{"compound": "Hg2PBr", "space_group": "R3m, No. 160", "system": "-1.5% (0001) biaxial strain", "method": "PBE+D4", "N(E) within ~0.2 eV of EF [states/eV per atom]": 0.140}
{"compound": "ordered In0.5Ga0.5Se", "system": "two-dimensional structure, biaxial strain ε∥ = +0.75%", "method": "r²SCAN", "conduction-band effective mass [m_e]": 0.17}
{"compound": "ScCu3In2O6", "space_group": "C2/m, No. 12", "system": "+1.5% [010] uniaxial strain", "method": "GGA-PBEsol", "V/N [Å^3/atom]": 13}
{"compound": "ordered W0.75Mo0.25Si2", "space_group": "P2/m, No. 10", "method": "PET-OMAD-S (machine-learned potential)", "incompressibility [GPa]": 212}
{"compound": "Ni4Cd3Si3", "space_group": "Pm, No. 6", "method": "GGA-PBEsol", "minimum distance from Cd to its nearest neighbors [angstrom]": 2.621, "maximum distance from Cd to its first-shell neighbors [angstrom]": 3.156}
{"compound": "SbSI", "space_group": "Pnma, No. 62", "system": "+1% (001) biaxial strain", "method": "PBE+D3(BJ)", "maximum distance from Sb to its first-shell neighbors [angstrom]": 2.695, "out-of-plane strain ε⊥ for the (001) orientation [%]": -0.810}
{"compound": "BaWGe", "space_group": "P4/nmm, No. 129", "method": "GGA-PBE", "calculated density [g/cm³]": 7.388, "mean nearest-neighbour (NN) spacing [angstrom]": 2.847, "a [angstrom]": 3.956, "cell length c [angstrom]": 11.31, "average W-site bond length (4 nearest neighbors) [angstrom]": 2.664}
{"compound": "ordered Hf0.5Zr0.5O2", "space_group": "Pmmn, No. 59", "system": "+1% [010] uniaxial strain", "method": "GGA-PBE", "E(ε) − E(0) [meV/atom]": 0.702, "σ_uniaxial (tensile > 0) [GPa]": 2.082}
{"compound": "K4ScTaCl12", "space_group": "R-3m", "method": "GGA-PBEsol", "calculated density [g/cm³]": 2.696, "mean nearest-neighbour (NN) spacing [angstrom]": 2.570, "a [angstrom]": 7.008, "cell length c [angstrom]": 35.09, "average Sc-site bond length (6 nearest neighbors) [angstrom]": 2.467}
{"compound": "GaAlNAs", "space_group": "P3m1", "system": "-0.8% biaxial strain in the (0001) plane", "method": "GGA-PBEsol", "N(E) within ~0.2 eV of EF [states/eV per atom]": 0.118, "E(ε) − E(0) [meV/atom]": 1.321, "mean biaxial stress (tension positive) [GPa]": -1.687}
{"compound": "SiO2", "space_group": "I4/mmm", "system": "at 9 GPa", "method": "non-SCC DFTB (tight binding)", "V/N [Å^3/atom]": 16, "expt.": "SiO2 (P3221) at ambient pressure: volume = 12.55 Å³/atom (diffraction)"}
{"compound": "CsCdClI2", "space_group": "Pmmm, No. 47", "system": "in the CsPbClI2 lattice", "method": "GGA-PBE", "computed Eg^dir [eV]": 1.710}